First-principles data

At the PET-OMat-S (machine-learned potential) level, GaPtMn (space group F-43m) (remark: not the ground state; without LO-TO splitting) shows a highest Γ-point phonon frequency of 188 cm⁻¹.
At the PET-MAD-S 1.6 (machine-learned potential) level, Sn2Mo2N5F5 (space group Pm) (remark: without LO-TO splitting) shows a highest Γ-point phonon frequency of 1084 cm⁻¹.
According to PET-OMat-S (machine-learned potential), CrTa2CN2 (space group P-6m2) (remark: without LO-TO splitting) has a highest Γ-point phonon frequency of 704 cm⁻¹.
According to PET-OMat-S+D3(BJ) (machine-learned potential), Ag3SbSe3 (space group R3c) (remark: without LO-TO splitting) has a highest Γ-point phonon frequency of 234 cm⁻¹.
According to MACE-MPA-0 (machine-learned potential), Ba2FeVO6 (space group Pmm2) (remark: without LO-TO splitting) has a highest Γ-point phonon frequency of 718 cm⁻¹.
At the PET-OMAD-S (machine-learned potential) level, AlGa2As3 (space group P3m1) (under biaxial strain of -1.6% in the (10-10) plane) (remark: without LO-TO splitting) shows a highest Γ-point phonon frequency of 368 cm⁻¹.
At the PBE level, zinc-blende InAs (space group F-43m) ([111] axis strained uniaxially by +0.75%) (remark: without LO-TO splitting) shows a highest Γ-point phonon frequency of 200 cm⁻¹. In experiments on unstrained InAs (F-43m), the highest zone-centre phonon is 217 cm⁻¹ (at room temperature, by Raman scattering).
According to GFN1-xTB (tight binding), Al4P3As (space group I-42m) (remark: without LO-TO splitting) has a highest Γ-point phonon frequency of 392 cm⁻¹.
According to SCC-DFTB (tight binding), R8 Si ([0001] axis strained uniaxially by +1%) (remark: without LO-TO splitting) has a highest Γ-point phonon frequency of 484 cm⁻¹. As measured, unstrained Si (diamond, Fd-3m) has a highest zone-centre phonon of 520.2 cm⁻¹ (single crystal, 298 K, Raman scattering).
At the PBEsol level, InScN2 (space group P-6m2) ([0001] axis strained uniaxially by +1.2%) (remark: without LO-TO splitting) shows a highest Γ-point phonon frequency of 546 cm⁻¹.
According to LDA, CsCl-type CsBr (space group Pm-3m) (+2.4% biaxial strain in the (110) plane) (remark: without LO-TO splitting) has a highest Γ-point phonon frequency of 86 cm⁻¹. As measured, unstrained CsBr (Pm-3m) has a highest zone-centre phonon of 76.39 cm⁻¹ (measured phonon dispersion).
At the MACE-MPA-0 (machine-learned potential) level, Al2InGaO6 (space group R3) (remark: without LO-TO splitting) shows a highest Γ-point phonon frequency of 666 cm⁻¹.
According to r2SCAN, L12 NbRu3 (space group Pm-3m) (-1.6% biaxial strain in the (001) plane) (remark: without LO-TO splitting) has a highest Γ-point phonon frequency of 213 cm⁻¹.
At the PBEsol level, Ga3AlP4 (space group P-43m) (under biaxial strain of +1.5% in the (001) plane) (remark: without LO-TO splitting) shows a highest Γ-point phonon frequency of 422 cm⁻¹.
According to PBEsol, GeSi2 (space group P3m1) (uniaxial [0001] strain of -3%, laterally clamped) (remark: without LO-TO splitting) has a highest Γ-point phonon frequency of 500 cm⁻¹.
At the MACE-MPA-0 (machine-learned potential) level, In2SrAs2 (space group P6_3/mmc) (remark: without LO-TO splitting) shows a highest Γ-point phonon frequency of 184 cm⁻¹.